Computed values

Gd₃SbO₃ (C2/m), temperature: 300 | PBEsol (remark: without scattering by spins) | phonon thermal conductivity κ_ph in the best heat-conducting direction at room temperature (Boltzmann transport, PBEsol functional) 4.23 W/m-K | PBEsol-BTE mean phonon thermal conductivity at room temperature neglecting phonon-isotope scattering 3.07 W/m-K | phonon thermal conductivity in the a direction at room temperature from the BTE with PBEsol force constants 2.52 W/m-K | κ_L along b at room temperature (BTE, PBEsol) 4.23 W/m-K | κ_lat,c (300 K, BTE, PBEsol) 2.40 W/m-K
Be₃ZnSe₄ (R3m), temperature: 300 | PBEsol | phonon thermal conductivity κ_ph in the best heat-conducting direction at room temperature (Boltzmann transport, PBEsol functional) 32.09 W/m-K | PBEsol-BTE mean phonon thermal conductivity at room temperature neglecting phonon-isotope scattering 33.17 W/m-K | relative contribution of four-phonon processes to the scattering of heat-carrying modes at room temperature, from the Boltzmann transport equation with the PBEsol functional 11.9 % | Λ_50 (PBEsol phonon BTE, 300 K) 79.3 nm | phonon thermal conductivity in the a direction at room temperature from the BTE with PBEsol force constants 32.09 W/m-K | κ_L along b at room temperature (BTE, PBEsol) 32.09 W/m-K
Ta₄Ba₃O₁₂ (Im3̄m), temperature: 300 | PBEsol (remark: without scattering by electrons; metallic, and in good metals electrons carry most of the heat; the lattice part leaves out scattering by electrons, so may be too high) | phonon thermal conductivity κ_ph in the best heat-conducting direction at room temperature (Boltzmann transport, PBEsol functional) 11.39 W/m-K | PBEsol-BTE mean phonon thermal conductivity at room temperature neglecting phonon-isotope scattering 11.43 W/m-K | phonon thermal conductivity in the a direction at room temperature from the BTE with PBEsol force constants 11.39 W/m-K | κ_L along b at room temperature (BTE, PBEsol) 11.39 W/m-K | κ_lat,c (300 K, BTE, PBEsol) 11.39 W/m-K
Sn₄TiO₁₀ (P4₂/mnm), temperature: 300 | PBEsol | phonon thermal conductivity κ_ph in the best heat-conducting direction at room temperature (Boltzmann transport, PBEsol functional) 18.47 W/m-K | PBEsol-BTE mean phonon thermal conductivity at room temperature neglecting phonon-isotope scattering 17.33 W/m-K | relative contribution of four-phonon processes to the scattering of heat-carrying modes at room temperature, from the Boltzmann transport equation with the PBEsol functional 4.3 % | Λ_50 (PBEsol phonon BTE, 300 K) 66.7 nm | phonon thermal conductivity in the a direction at room temperature from the BTE with PBEsol force constants 15.85 W/m-K | κ_L along b at room temperature (BTE, PBEsol) 15.85 W/m-K
CuV2O6 (P-1), temperature: 300 | PBEsol (remark: without scattering by spins) | phonon thermal conductivity κ_ph in the best heat-conducting direction at room temperature (Boltzmann transport, PBEsol functional) 4.63 W/m-K | PBEsol-BTE mean phonon thermal conductivity at room temperature neglecting phonon-isotope scattering 3.29 W/m-K | phonon thermal conductivity in the a direction at room temperature from the BTE with PBEsol force constants 4.37 W/m-K | κ_L along b at room temperature (BTE, PBEsol) 3.18 W/m-K | κ_lat,c (300 K, BTE, PBEsol) 2.89 W/m-K
Zn₂SiS₄ (I4̄), temperature: 300 | PBEsol | phonon thermal conductivity κ_ph in the best heat-conducting direction at room temperature (Boltzmann transport, PBEsol functional) 10.82 W/m-K | PBEsol-BTE mean phonon thermal conductivity at room temperature neglecting phonon-isotope scattering 10.77 W/m-K | relative contribution of four-phonon processes to the scattering of heat-carrying modes at room temperature, from the Boltzmann transport equation with the PBEsol functional 6.8 % | Λ_50 (PBEsol phonon BTE, 300 K) 183.7 nm | phonon thermal conductivity in the a direction at room temperature from the BTE with PBEsol force constants 10.82 W/m-K | κ_L along b at room temperature (BTE, PBEsol) 10.82 W/m-K
BeCd₃O₄ (I4̄2m), temperature: 300 | PBEsol | phonon thermal conductivity κ_ph in the best heat-conducting direction at room temperature (Boltzmann transport, PBEsol functional) 6.78 W/m-K | PBEsol-BTE mean phonon thermal conductivity at room temperature neglecting phonon-isotope scattering 6.31 W/m-K | relative contribution of four-phonon processes to the scattering of heat-carrying modes at room temperature, from the Boltzmann transport equation with the PBEsol functional 11.8 % | Λ_50 (PBEsol phonon BTE, 300 K) 50.8 nm | phonon thermal conductivity in the a direction at room temperature from the BTE with PBEsol force constants 6.78 W/m-K | κ_L along b at room temperature (BTE, PBEsol) 6.78 W/m-K
zinc-blende boron phosphide (F4̄3m), temperature: 300 | PBEsol | phonon thermal conductivity κ_ph in the best heat-conducting direction at room temperature (Boltzmann transport, PBEsol functional) 502.27 W/m-K | PBEsol-BTE mean phonon thermal conductivity at room temperature neglecting phonon-isotope scattering 562.41 W/m-K | relative contribution of four-phonon processes to the scattering of heat-carrying modes at room temperature, from the Boltzmann transport equation with the PBEsol functional 2.8 % | Λ_50 (PBEsol phonon BTE, 300 K) 642.1 nm | phonon thermal conductivity in the a direction at room temperature from the BTE with PBEsol force constants 502.27 W/m-K | κ_L along b at room temperature (BTE, PBEsol) 502.27 W/m-K; vs measured: thermal conductivity = 490 W/(m K) (295 K, time-domain thermoreflectance)
Al₄CdSb₄S (R3m), temperature: 300 | PBEsol | phonon thermal conductivity κ_ph in the best heat-conducting direction at room temperature (Boltzmann transport, PBEsol functional) 12.39 W/m-K | PBEsol-BTE mean phonon thermal conductivity at room temperature neglecting phonon-isotope scattering 11.22 W/m-K | relative contribution of four-phonon processes to the scattering of heat-carrying modes at room temperature, from the Boltzmann transport equation with the PBEsol functional 20.7 % | Λ_50 (PBEsol phonon BTE, 300 K) 103.9 nm | phonon thermal conductivity in the a direction at room temperature from the BTE with PBEsol force constants 12.39 W/m-K | κ_L along b at room temperature (BTE, PBEsol) 12.39 W/m-K
TiGeO₄ (Cmmm), temperature: 300, grain: 20 | PBEsol | phonon thermal conductivity κ_ph in the best heat-conducting direction at room temperature (Boltzmann transport, PBEsol functional) 24.63 W/m-K | PBEsol-BTE mean phonon thermal conductivity at room temperature neglecting phonon-isotope scattering 16.89 W/m-K | relative contribution of four-phonon processes to the scattering of heat-carrying modes at room temperature, from the Boltzmann transport equation with the PBEsol functional 7.7 % | Λ_50 (PBEsol phonon BTE, 300 K) 20.6 nm | phonon thermal conductivity in the a direction at room temperature from the BTE with PBEsol force constants 10.71 W/m-K | κ_L along b at room temperature (BTE, PBEsol) 14.58 W/m-K
ordered Mg₀.₈Zn₀.₂O (C2/m), temperature: 300 | PBEsol | phonon thermal conductivity κ_ph in the best heat-conducting direction at room temperature (Boltzmann transport, PBEsol functional) 18.33 W/m-K | PBEsol-BTE mean phonon thermal conductivity at room temperature neglecting phonon-isotope scattering 14.62 W/m-K | relative contribution of four-phonon processes to the scattering of heat-carrying modes at room temperature, from the Boltzmann transport equation with the PBEsol functional 9.2 % | Λ_50 (PBEsol phonon BTE, 300 K) 43.1 nm | phonon thermal conductivity in the a direction at room temperature from the BTE with PBEsol force constants 13.74 W/m-K | κ_L along b at room temperature (BTE, PBEsol) 18.33 W/m-K
Sr₂GeO₄ (strontium orthogermanate) (P2₁/c), temperature: 300 | PBEsol | phonon thermal conductivity κ_ph in the best heat-conducting direction at room temperature (Boltzmann transport, PBEsol functional) 2.24 W/m-K | PBEsol-BTE mean phonon thermal conductivity at room temperature neglecting phonon-isotope scattering 1.81 W/m-K | relative contribution of four-phonon processes to the scattering of heat-carrying modes at room temperature, from the Boltzmann transport equation with the PBEsol functional 11.0 % | Λ_50 (PBEsol phonon BTE, 300 K) 13.0 nm | phonon thermal conductivity in the a direction at room temperature from the BTE with PBEsol force constants 1.60 W/m-K | κ_L along b at room temperature (BTE, PBEsol) 2.24 W/m-K
AlSc₃O₆ (Cmc2₁), temperature: 300 | PBEsol | phonon thermal conductivity κ_ph in the best heat-conducting direction at room temperature (Boltzmann transport, PBEsol functional) 5.72 W/m-K | PBEsol-BTE mean phonon thermal conductivity at room temperature neglecting phonon-isotope scattering 4.60 W/m-K | relative contribution of four-phonon processes to the scattering of heat-carrying modes at room temperature, from the Boltzmann transport equation with the PBEsol functional 8.4 % | Λ_50 (PBEsol phonon BTE, 300 K) 18.6 nm | phonon thermal conductivity in the a direction at room temperature from the BTE with PBEsol force constants 4.64 W/m-K | κ_L along b at room temperature (BTE, PBEsol) 3.44 W/m-K
AlSiCN (P3m1), temperature: 300 | PBEsol | phonon thermal conductivity κ_ph in the best heat-conducting direction at room temperature (Boltzmann transport, PBEsol functional) 322.99 W/m-K | PBEsol-BTE mean phonon thermal conductivity at room temperature neglecting phonon-isotope scattering 295.50 W/m-K | relative contribution of four-phonon processes to the scattering of heat-carrying modes at room temperature, from the Boltzmann transport equation with the PBEsol functional 2.0 % | Λ_50 (PBEsol phonon BTE, 300 K) 461.9 nm | phonon thermal conductivity in the a direction at room temperature from the BTE with PBEsol force constants 322.99 W/m-K | κ_L along b at room temperature (BTE, PBEsol) 322.99 W/m-K
Mn₂Co₂MgO₈ (Imm2), temperature: 300 | PBEsol (remark: without scattering by spins) | phonon thermal conductivity κ_ph in the best heat-conducting direction at room temperature (Boltzmann transport, PBEsol functional) 35.86 W/m-K | PBEsol-BTE mean phonon thermal conductivity at room temperature neglecting phonon-isotope scattering 33.77 W/m-K | phonon thermal conductivity in the a direction at room temperature from the BTE with PBEsol force constants 33.51 W/m-K | κ_L along b at room temperature (BTE, PBEsol) 35.86 W/m-K | κ_lat,c (300 K, BTE, PBEsol) 31.48 W/m-K
GdScO₃ (gadolinium scandate) (P6₃cm), temperature: 300, grain: 20 | PBEsol (remark: without scattering by spins) | phonon thermal conductivity κ_ph in the best heat-conducting direction at room temperature (Boltzmann transport, PBEsol functional) 10.83 W/m-K | PBEsol-BTE mean phonon thermal conductivity at room temperature neglecting phonon-isotope scattering 10.56 W/m-K | phonon thermal conductivity in the a direction at room temperature from the BTE with PBEsol force constants 10.83 W/m-K | κ_L along b at room temperature (BTE, PBEsol) 10.83 W/m-K | κ_lat,c (300 K, BTE, PBEsol) 9.50 W/m-K; vs measured: GdScO3 (Pnma): thermal conductivity = 3.5 W/(m K) (350 K, 3-omega)
schafarzikite-type MgSb₂O₄, temperature: 300 | PBEsol | phonon thermal conductivity κ_ph in the best heat-conducting direction at room temperature (Boltzmann transport, PBEsol functional) 3.07 W/m-K | PBEsol-BTE mean phonon thermal conductivity at room temperature neglecting phonon-isotope scattering 2.27 W/m-K | relative contribution of four-phonon processes to the scattering of heat-carrying modes at room temperature, from the Boltzmann transport equation with the PBEsol functional 28.2 % | Λ_50 (PBEsol phonon BTE, 300 K) 5.1 nm | phonon thermal conductivity in the a direction at room temperature from the BTE with PBEsol force constants 1.82 W/m-K | κ_L along b at room temperature (BTE, PBEsol) 1.82 W/m-K
Mg3ZnSe4 (P-43m), temperature: 300 | PBEsol | phonon thermal conductivity κ_ph in the best heat-conducting direction at room temperature (Boltzmann transport, PBEsol functional) 12.44 W/m-K | PBEsol-BTE mean phonon thermal conductivity at room temperature neglecting phonon-isotope scattering 13.06 W/m-K | relative contribution of four-phonon processes to the scattering of heat-carrying modes at room temperature, from the Boltzmann transport equation with the PBEsol functional 17.0 % | Λ_50 (PBEsol phonon BTE, 300 K) 116.3 nm | phonon thermal conductivity in the a direction at room temperature from the BTE with PBEsol force constants 12.44 W/m-K | κ_L along b at room temperature (BTE, PBEsol) 12.44 W/m-K
Ga₄MnZnS₈ (P4̄), temperature: 300 | PBEsol (remark: without scattering by spins) | phonon thermal conductivity κ_ph in the best heat-conducting direction at room temperature (Boltzmann transport, PBEsol functional) 12.10 W/m-K | PBEsol-BTE mean phonon thermal conductivity at room temperature neglecting phonon-isotope scattering 10.13 W/m-K | phonon thermal conductivity in the a direction at room temperature from the BTE with PBEsol force constants 8.88 W/m-K | κ_L along b at room temperature (BTE, PBEsol) 8.88 W/m-K | κ_lat,c (300 K, BTE, PBEsol) 12.10 W/m-K
chalcopyrite copper gallium telluride, temperature: 300 | PBEsol | phonon thermal conductivity κ_ph in the best heat-conducting direction at room temperature (Boltzmann transport, PBEsol functional) 12.94 W/m-K | PBEsol-BTE mean phonon thermal conductivity at room temperature neglecting phonon-isotope scattering 13.18 W/m-K | relative contribution of four-phonon processes to the scattering of heat-carrying modes at room temperature, from the Boltzmann transport equation with the PBEsol functional 17.3 % | Λ_50 (PBEsol phonon BTE, 300 K) 190.4 nm | phonon thermal conductivity in the a direction at room temperature from the BTE with PBEsol force constants 12.89 W/m-K | κ_L along b at room temperature (BTE, PBEsol) 12.89 W/m-K; vs measured: thermal conductivity = 0.064 W/(cm K) (chalcopyrite)
Ti₃Ca₂O₈ (C2/m), temperature: 300 | PBEsol | phonon thermal conductivity κ_ph in the best heat-conducting direction at room temperature (Boltzmann transport, PBEsol functional) 3.40 W/m-K | PBEsol-BTE mean phonon thermal conductivity at room temperature neglecting phonon-isotope scattering 2.97 W/m-K | relative contribution of four-phonon processes to the scattering of heat-carrying modes at room temperature, from the Boltzmann transport equation with the PBEsol functional 21.2 % | Λ_50 (PBEsol phonon BTE, 300 K) 19.9 nm | phonon thermal conductivity in the a direction at room temperature from the BTE with PBEsol force constants 2.66 W/m-K | κ_L along b at room temperature (BTE, PBEsol) 2.91 W/m-K
ordered Ga₀.₅Al₀.₅Sb (R3m), temperature: 300 | PBEsol | phonon thermal conductivity κ_ph in the best heat-conducting direction at room temperature (Boltzmann transport, PBEsol functional) 32.15 W/m-K | PBEsol-BTE mean phonon thermal conductivity at room temperature neglecting phonon-isotope scattering 31.90 W/m-K | relative contribution of four-phonon processes to the scattering of heat-carrying modes at room temperature, from the Boltzmann transport equation with the PBEsol functional 24.3 % | Λ_50 (PBEsol phonon BTE, 300 K) 745.6 nm | phonon thermal conductivity in the a direction at room temperature from the BTE with PBEsol force constants 32.15 W/m-K | κ_L along b at room temperature (BTE, PBEsol) 32.15 W/m-K
AuZr₃S (Cmcm), temperature: 300 | PBEsol (remark: without scattering by electrons; metallic, and in good metals electrons carry most of the heat; the lattice part leaves out scattering by electrons, so may be too high) | phonon thermal conductivity κ_ph in the best heat-conducting direction at room temperature (Boltzmann transport, PBEsol functional) 5.11 W/m-K | PBEsol-BTE mean phonon thermal conductivity at room temperature neglecting phonon-isotope scattering 4.05 W/m-K | phonon thermal conductivity in the a direction at room temperature from the BTE with PBEsol force constants 3.95 W/m-K | κ_L along b at room temperature (BTE, PBEsol) 2.43 W/m-K | κ_lat,c (300 K, BTE, PBEsol) 5.11 W/m-K